When SbN9 [R-3] is calculated with HSE06+D3(BJ), the volume per atom is 15 A^3/atom.

When RhSn2 [Fm-3m, No. 225] is calculated with LDA, the volume per atom is 21 A^3/atom. As measured, RhSn2 (I4/mcm) has a volume of 19.37 Å³/atom (diffraction).

We ran r2SCAN+SOC on LiInGeF6 [P312] and found that its volume per atom is 15 A^3/atom.

We ran PET-OMAD-S (machine-learned potential) on Sc3Ru2Rh [P-3m1] and found that its volume per atom is 16 A^3/atom.

When Nb2PtCu [I4/mmm, No. 139] is calculated with PET-OMat-S (machine-learned potential), the volume per atom is 16 A^3/atom.

We ran SOGGA on BaYSb [P4/nmm, No. 129] and found that its volume per atom is 34 A^3/atom.

We ran HSE06 on Ga5Al3As8 [R3m] and found that its volume per atom is 23 A^3/atom.

We ran LDA on Al3N2P [I-4m2] and found that its volume per atom is 13 A^3/atom.